Simulation summary

[AM05] InAs (indium arsenide), under biaxial strain of +3% in the (110) plane, other dimensions fixed (remark: without LO-TO splitting): top optical phonon = 200 cm-1; vs experiment: unstrained InAs (zincblende, F-43m): highest zone-centre phonon = 217.4 cm⁻¹ (300 K, polarized micro-Raman)
[PBEsol] WSnO5 (space group Pm) (remark: without LO-TO splitting): top optical phonon = 877 cm-1
[PBE] NbP (niobium phosphide) (space group I4_1md), -3% isotropic strain within the (110) plane (remark: without LO-TO splitting): top optical phonon = 416 cm-1; vs experiment: unstrained NbP (non-centrosymmetric body-centred tetragonal (NbAs type), I41md): highest zone-centre phonon = 389.2 cm⁻¹ (single crystal, 300 K, polarized micro-Raman)
[r²SCAN] Al4P3As (space group Amm2) (remark: without LO-TO splitting): top optical phonon = 432 cm-1
[LDA] alpha-Sr3P2O8, +1.6% isotropic strain within the (0001) plane (remark: without LO-TO splitting): top optical phonon = 1052 cm-1; vs experiment: unstrained Sr3P2O8 (R-3m): highest zone-centre phonon = 1071 cm⁻¹ (powder, Raman)
[PET-MAD-S 1.6 (machine-learned potential)] TaCu3As2I2 (space group Cmm2), at a pressure of 3 GPa (remark: without LO-TO splitting): top optical phonon = 285 cm-1
[r2SCAN+D3(BJ)] SnF2Br2 (space group Cmmm), -2.4% biaxial strain in the (010) plane (remark: without LO-TO splitting): top optical phonon = 531 cm-1
[PBE] CsCl-type cobalt monosilicide (space group Pm-3m), under biaxial strain of +3.6% in the (111) plane, other dimensions fixed (remark: without LO-TO splitting): top optical phonon = 265 cm-1; vs experiment: unstrained CoSi (B20 cubic, P213): highest zone-centre phonon = 423.4 cm⁻¹ (single crystal, 40 K, inelastic neutron scattering)